Benchmark for Rb2S3 (Cmc21)

### Density
| source | value | notes |
|---|---|---|
| PBEsol | 3.037 g/cm³ | calculated |
| r²SCAN | 2.893 g/cm³ | calculated |
| PBE | 2.762 g/cm³ | calculated |
| r2SCAN+rVV10 | 3.01 g/cm³ | calculated |
| measured | 2.68 g/cm³ | - |

### Volume
| source | value | notes |
|---|---|---|
| PET-MAD-S 1.6 (machine-learned potential) | 30.57 Å³/atom | calculated |
| PET-OMat-S (machine-learned potential) | 32.12 Å³/atom | calculated |
| SevenNet-l3i5+D3(BJ) (machine-learned potential) | 29.4 Å³/atom | calculated |
| r²SCAN | 30.67 Å³/atom | calculated |
| r2SCAN+rVV10 | 29.46 Å³/atom | calculated |
| PBE+D4 | 30.24 Å³/atom | calculated |
| PBEsol | 29.21 Å³/atom | calculated |
| PBE | 32.12 Å³/atom | calculated |
| PET-OMAD-S (machine-learned potential) | 29.21 Å³/atom | calculated |
| measured | 30.28 Å³/atom | diffraction |